Simulation summary

GdSi (Pnma) / r²SCAN / net magnetization 3.8 μ_B/atom [measured: saturation moment per atom 3.65 μB (single crystal, in a saturating field, 4.2 K, pulsed-field magnetization up to 40 T)]
USi$_3$ (Pm$\bar{3}$m) / r²SCANh (remark: in its own antiferromagnetic order) / net magnetization 0.0 μ_B/atom
Cr$_{23}$C$_6$ (Fm$\bar{3}$m) / BEEF-vdW / net magnetization 0.0 μ_B/atom
Zr$_5$Ge$_3$ (P6$_3$/mcm) / optB86b-vdW / net magnetization 0.0 μ_B/atom
BaMnO3 (P63mc) / GGA-PBE (remark: in its own antiferromagnetic order) / net magnetization 0.0 μ_B/atom
thortveitite-type Mn2P2O7 (C2/m) / GGA-PBE (remark: in its own antiferromagnetic order) / net magnetization 0.0 μ_B/atom
BaYb2CuO5 (Pnma) / PBE+D3 / net magnetization 0.1 μ_B/atom
monoclinic CrS / vdW-DF2 (remark: in its own antiferromagnetic order) / net magnetization 0.0 μ_B/atom
Fe$_3$Al (Fm$\bar{3}$m) / AM05 / net magnetization 1.4 μ_B/atom [measured: saturation moment per atom 1.3 μB]
tetragonal U$_3$Si / r²SCANh (remark: in its own antiferromagnetic order) / net magnetization 0.0 μ_B/atom
SmCrO3 (Pnma) / PBE0 (remark: in its own antiferromagnetic order; 4f moments left out) / net magnetization 0.0 μ_B/atom
Mo (Im-3m) / BEEF-vdW / net magnetization 0.0 μ_B/atom